Within DFT-HSE06, $\mathrm{Ge_{Ga}}$ (site 2 of 6) in Ga$_3$AlP$_3$Sb in P3m1, no. 156 (sublattice concentration 1/18) is found to have a calculated HOMO-LUMO gap of 0.000 eV.
Neutral $\mathrm{v_{Sc}}$ in ScHf$_2$NiCu$_2$Al$_3$ in Amm2, no. 38 (36-site supercell) was studied in DFT-HSE06, where its mean density of states in a window of roughly ±0.4 eV centred on E$_F$ equals 0.480 states/eV per atom.
TiNb$_7$ in I4/mmm, no. 139 was studied in DFT-HSE06, where its calculated band gap E$_g$ equals 0.00 eV. Measurements on Nb0.875Ti0.125 (alloy, Im-3m) find a band gap of 0 eV (a metal, no gap).
Within TASK, NaAcPb2SeS3 in Imm2 is found to have a harmonic average of the effective mass of holes over crystal directions of 0.526 mₑ.
Within DFT-PBEsol, Pt$_9$LiAg$_2$ in P$\bar{3}$m1, no. 164 is found to have a cell volume per atom of 14.9 Å³/atom.
Within DFT-r2SCAN, a (11$\bar{2}$0)-oriented Cd$_2$STe surface in R3m, no. 160 (film 4.4 angstroms in thickness) is found to have a specific surface energy of 0.24 J m-2.
Within DFT (LDA), $\mathrm{Ga_{C}}$ in CuBC$_4$N$_4$ (copper(I) tetracyanoborate) in P$\bar{4}$3m, no. 215 (sublattice concentration 1/16) is found to have a total magnetic moment per cell of 1 μB and a max. atomic spin moment m$_s$ of 0.331 μB.
a (1 1 0)-oriented MgCoAs surface in Pnma, no. 62 (film 5.0 angstroms in thickness) was studied in DFT-r2SCAN, where its magnetization M equals 0.46 μB per atom.
YZrN$_2$ in P4/mmm, no. 123 was studied in PET-OMat-S (machine-learned potential), where its cell volume per atom equals 13.3 Å³/atom.
Within DFT-r2SCAN, $\mathrm{Mn_{Hf}}$ in Hf$_2$AlGe$_4$ in P$\bar{4}$m2, no. 115 (sublattice concentration 1/8) is found to have a cell length a of 3.739 Å, a c of 9.249 Å, an average distance from the impurity site to the 10 nearest atoms of 2.826 Å and a per-atom volume change ΔV/V$_0$ of -0.827 %.
Within DFT (LDA), a (1 0 0)-oriented AuCu$_5$ surface in Cmmm, no. 65 (film 11.0 angstroms in thickness) (remark: doubtful: it includes the strain energy of another functional's geometry) is found to have a specific surface energy of 2.12 J m-2.
Sr substituting for Rb in RbLaTl2Br6 in R3 (1 in 4) was studied in DFT-r2SCAN, where its cell length a equals 8.350 Å, its c equals 20.34 Å, its average distance from the impurity site to the 6 nearest atoms equals 3.079 Å and its per-atom volume change ΔV/V$_0$ equals -2.631 %.
Within DFT-PBEsol, RhNi$_3$Pd$_2$ in P4/mmm, no. 123 (remark: doubtful) is found to have a magnetization M of 0.57 μB per atom.
CoNiV4Se8 in P-1 was studied in DFT-PBEsol, where its calculated band gap E$_g$ equals 0.00 eV.
Within r2SCAN+SOC, the (100) surface of YCu2Zn in Pnma (3.4 Å film) is found to have a specific surface energy of 1.43 J m-2.
Within PET-OMat-S (machine-learned potential), $\mathrm{Ag_{Zn}}$ (next to 4 Al and 8 Zn) in Zn$_3$Al in P4/mmm, no. 123 (sublattice concentration 1/24) is found to have an energy of substitution of -0.07 eV.
Ag$_2$BiO$_3$ in Pc, no. 7 was studied in DFT-HSE06, where its cell volume per atom equals 15.3 Å³/atom. As measured, it has a volume of 14.99 Å³/atom (diffraction).
a (0 1 0)-oriented Sc$_3$Te$_2$S$_2$ surface in C2/m, no. 12 (film 9.4 angstroms in thickness) was studied in r2SCAN+SOC (remark: doubtful: it includes the strain energy of another functional's geometry), where its specific surface energy equals 0.74 J m-2.
Within DFT-PBEsol, CoPdPt$_7$ in Fmm2, no. 42 is found to have a calculated density of 19.42 g/cm³, a ⟨d$_{NN}$⟩ of 2.693 Å, a cell length a of 3.862 Å, a b-axis length of 11.65 Å, a c of 11.64 Å and a mean bond length at the Pt site for 12-fold coordination of 2.746 Å.
Y$_4$PdAg$_2$Ga in R$\bar{3}$m, no. 166 was studied in DFT-PBEsol, where its E$_{form}$ equals -0.56 eV atom⁻¹.
a (0 1 0)-oriented Cr$_2$Ag$_2$SbS$_6$ surface in C2/m, no. 12 (film 5.4 angstroms in thickness) was studied in DFT-r2SCAN, where its calculated band gap E$_g$ equals 0.39 eV.
Within HSE06+D3, HgHI in P1 is found to have a CBM effective mass of 0.39 mₑ.
Sr$_2$Sn$_2$ZnCdSb$_4$ in Cm, no. 8 was studied in DFT-PBEsol, where its mean density of states in a window of roughly ±0.4 eV centred on E$_F$ equals 0.196 states/eV per atom and its energy relative to the composition-weighted average of SrSnZnSb$_2$ and SrSnCdSb$_2$ in their Cmc21 forms equals 3.097 meV atom⁻¹.
Within PBEsol+D3, $\mathrm{Sb_{Si}}$ in stannite Cu$_2$HgSiTe$_4$ in I$\bar{4}$2m, no. 121 (sublattice concentration 1/5) (remark: doubtful: it includes the strain energy of another functional's geometry) is found to have an energy of substitution of 0.77 eV.